## triclinic BiCuW₂O₈ (P1̄)
an optimally tuned hybrid (PBE-based, with a spin-orbit correction) results
min. direct gap minus Eg (optimally tuned hybrid DFT): 0.00 eV

## orthorhombic InS
r2SCAN+rVV10 results
surface V_S formation energy: 1.94 eV

## cubic GdPt₄In (F4̄3m)
r2SCAN meta-GGA results
shear modulus G: 59 GPa
Young's modulus E: 160 GPa

## hexagonal Zn₂GaO₂N (P6₃mc)
HSE06 hybrid DFT results
calculated band gap: 2.46 eV

## (110) orthorhombic SrNiGe₂ surface (Cmcm)
r2SCAN meta-GGA results
ΔE_H* (r2SCAN): -0.129 eV
CO adsorption energy (r2SCAN): -1.27 eV
difference in adsorption energy (H minus CO) at the r2SCAN level: 1.14 eV

## tetragonal LaZrSb (I4/mmm)
r2SCAN meta-GGA results
compression modulus: 72 GPa

## CaCuO2 (P4/mmm), (101) surface
r2SCAN+rVV10 results
E_surf: 1.40 J m⁻²

## (301) tetragonal RbInTe₂ surface (I4/mcm)
r2SCAN meta-GGA results
E_surf: 0.25 J m⁻²

## LiSr3RuO6 (R-3c)
HSE06 hybrid DFT results
calculated band gap: 2.93 eV

## Ag3InF6 (P21/c), (010) surface
r2SCAN meta-GGA results
E_surf: 0.41 J m⁻²

## (110) orthorhombic Sm₃WO₇ surface (C222₁)
r2SCAN meta-GGA results
E_surf: 1.06 J m⁻²

## tetragonal Li₂BaGeTe₄ (I4̄2m)
r2SCAN meta-GGA results
ΔHf: -1.03 eV per atom

## (111) tetragonal Ta₄CoBe surface (P4/mcc), no spin
r2SCAN meta-GGA results
E_surf: 3.00 J m⁻²

## FeNbSe3 (P-31c), (0001) surface
r2SCAN+rVV10 results
work function: 4.65 eV

## (0001) trigonal Sr₅Nb₄O₁₅ surface (P3̄m1)
r2SCAN+rVV10 results
E_surf: 1.08 J m⁻²

## (112̄) monoclinic BaPt₂SnSb surface (P2₁/m)
r2SCAN meta-GGA results
E_surf: 0.75 J m⁻²

## MgZrN2 (P3m1), (10-11) surface
r2SCAN meta-GGA results
remark: may be polar
E_surf: 1.60 J m⁻²

## Ca23CuSn4O32 (Amm2)
r2SCANh results
calculated band gap: 2.19 eV

## monoclinic LaCuSe₂ (P2₁/c)
r2SCAN meta-GGA results
dimensionless Fröhlich parameter α (electrons): 0.92
large electron polaron binding energy: 20.9 meV
Fröhlich polaron mass for electrons: 0.492 m₀
Fröhlich αh: 0.99
binding energy of the large hole polaron: 22.7 meV
large-polaron mass m_pol (holes): 0.523 m₀

## monoclinic NaHf₅N₆ (C2/m), neutral nitrogen-site vacancy (V(N)), N-rich
r2SCAN meta-GGA results
formation energy E_f: 4.03 eV

## (112̄0) rhombohedral MgMnTe₂ surface (R3m)
r2SCAN+rVV10 results
IP: 5.77 eV

## Pd3Ge (I4/mcm)
r2SCAN meta-GGA results
ΔHf: -0.42 eV per atom

## orthorhombic SrO₂ (Immm)
DD-r2SCANH with spin-orbit coupling results
bandgap difference (lowest direct − fundamental, DD-r2SCANH): 0.14 eV

## CsEuAsTe3 (P21/c)
r2SCAN+rVV10 results
remark: the magnetic order is undecided
magnetic moment per atom: 0.00 μB/atom

## CoSn(BO3)2 (R-3)
r2SCAN+U results
remark: the magnetic order is undecided
magnetic moment per atom: 0.30 μB/atom
experiment: saturation moment per atom 0.213 μB (powder, in a saturating field, 1.8 K, saturation magnetization in fields up to 14 T)

## (210) orthorhombic HgIn₄Se₃ surface (Pmn2₁)
r2SCAN meta-GGA results
E_surf: 0.26 J m⁻²

## tetragonal MnTaO₄ (I4₁md)
HSE06 hybrid DFT results
maximum on-site magnetic moment: 3.35 Bohr magnetons
spontaneous magnetization: 0.00 T
min(E_non-FM) − EFM: -2 meV per magnetic atom

## (112̄) monoclinic Zr₂ZnAs surface (P2₁/m)
r2SCAN meta-GGA results
E_surf: 1.50 J m⁻²

## orthorhombic perovskite PbZrO₃ (Pbam), fluorine interstitial (Fᵢ)
the study of a defect (r2SCAN, against HSE06's band edges) results
E_form (mid-gap Fermi level, growth conditions favoring the defect): 0.83 eV
ΔEf of the interstitial (EF at mid-gap, μ of the pure element): -2.34 eV

## PrNi (Cmcm)
r2SCAN meta-GGA results
density: 7.48 g cm⁻³
E_compound − E_competing phases: -13 meV atom⁻¹
D(EF): 0.77 per eV per atom

## cubic Na₃AsSe₃ (P2₁3)
r2SCAN meta-GGA results
compression modulus: 21 GPa

## hexagonal HoAuIn (P6̄2m)
r2SCAN meta-GGA results
crystal elongation from the Wulff construction: 1
flatness of the Wulff polyhedron: 1.146
Wulff-averaged surface energy: 1.17 J m⁻²
E_f of a 5 nm nanoparticle: -0.659 eV per atom
equilibrium morphology sphericity: 0.95